According to PET-OMAD-S (machine-learned potential), YCuS₂ (space group P-42₁m) has a volume per atom of 19.8 Å³/atom. Experimentally, YCuS2 (Pnma) has a volume of 21.06 Å³/atom (diffraction).
According to r2SCAN+rVV10, rhombohedral LaFeO3 (space group R-3c) (-1.2% biaxial strain in the (0001) plane) has a volume per atom of 11.8 Å³/atom. Experimentally, unstrained LaFeO3 (Pnma) has a volume of 12.10 Å³/atom (50 K, diffraction).
At the Stillinger-Weber (force field) level, Cd3HgTe4 (space group R3m) shows a volume per atom of 33.9 Å³/atom.
According to PET-OMAD-S (machine-learned potential), GaAlN2 (space group R-3m) (at 3 GPa) has a directionally averaged lattice thermal conductivity κL at 300 K of 18.89 W/m·K, a lattice thermal conductivity perpendicular to the c axis at 300 K of 19.52 W/m·K, a c-axis lattice thermal conductivity at 300 K of 17.63 W/m·K and a κl,avg (300 K, no isotope scattering) of 19.02 W/m·K.
According to DFT (r2SCAN), Ti₃Cu₂ (space group I4/mmm) (keeping the Zr₃Cu₂ lattice) has a ⟨dNN⟩ of 2.816 Å and an average distance from the Ti site to its first coordination shell of 3.078 Å.
According to PET-MAD-S 1.6+D3(BJ) (machine-learned potential), Au₂BrI (space group P-42₁m) (at 2 gigapascals) (remark: without LO-TO splitting) has an ω_max(Γ) of 238 cm⁻¹.
At the RS-DDH level, Cu₂CdSiS₄ (space group I-42m) shows a calculated band gap of 2.16 eV. Experimentally, Cu2CdSiS4 (Pmn21) has an optical gap of 2.52 eV (at an unstated temperature, by diffuse reflectance spectroscopy).
According to PET-OMAD-S (machine-learned potential), LaCo₂Ge₂ (space group I4/mmm) has a lowest zone-centre optic mode frequency (negative when imaginary) of 96.14 cm⁻¹.
According to PET-MAD-S 1.6 (machine-learned potential), zinc telluride (space group F-43m) (uniaxial strain ε = +1.6% along [111]) has an elastic strain energy of 1.856 meV/atom and a σ_uniaxial (tensile > 0) of 1.265 GPa.
According to DFT (r2SCAN), Rh2ZnAl (space group Fm-3m) has a lowest zone-centre optic mode frequency (negative when imaginary) of 204.8 cm⁻¹.
According to optB88-vdW, AgZn₃InS₅ (space group P1) (at 3 gigapascals) has a calculated band gap of 1.32 eV.
At the DFT (r2SCAN) level, BaCd₂Sb (space group P4mm) shows an E_form of -0.46 eV atom⁻¹.
According to PBEsol+D3(BJ), copper zinc tin sulphide (space group I-4) (uniaxial strain ε = -1.5% along [001]) has an elastic strain energy of 0.705 meV/atom and a σ_uniaxial (tensile > 0) of -0.733 GPa.
At the MS0 level, RbTlI₂O₆ (space group Pm) shows an electron effective mass m* of 0.50 m_e.
According to PET-OMat-S (machine-learned potential), PbSn2HgTe4 (space group P2/m) has a Voigt–Reuss–Hill shear modulus of 13.00 GPa, an E_VRH of 35.06 GPa, a Hill-averaged Poisson ratio of 0.349, a speed of sound (longitudinal, polycrystalline) of 2.756 km s⁻¹, a polycrystalline shear wave velocity of 1.328 km s⁻¹ and a Debye temperature (elastic) of 139.2 K.
At the PET-OMat-S (machine-learned potential) level, C₂Ge₇Si₃ (space group P3m1) (remark: without LO-TO splitting) shows an ω_max(Γ) of 616 cm⁻¹.